Calculated properties

compound & space group & observed & method & result \\
\hline
CaMn2Bi2 & P-3m1 & ordered moment 3.85 μB (trigonal CaAl2Si2-type, for Mn, neutron diffraction) & r2SCAN & maximum magnetic moment on an individual atom 4.33 Bohr magnetons; net magnetization 0.00 T; energy of the lowest non-ferromagnetic order relative to the ferromagnetic state -206 meV per magnetic atom \\
TlPb3Se4 & Cmmm & - & r2SCAN+rVV10 & rigidity modulus 20 GPa; E-modulus 53 GPa \\